First-principles data

| Crystal | Space group | Case | Theory | Result | experiment |
|---|---|---|---|---|---|
| beta-stannous sulfide | - | +1% biaxial strain parallel to (001) | GW (G₀W₀@r²SCAN) | theoretical band gap 0.79 eV | unstrained SnS (orthorhombic (GeS-type, Pnma)): band gap = 1.16 eV (single crystal, 20 K, x-polarised optical absorption) |
| rhombohedral Cr1 Rb1 Se2 | R-3m, #166 | 90° spin-spiral state | PBEsol | net moment 0.00 μB/atom | - |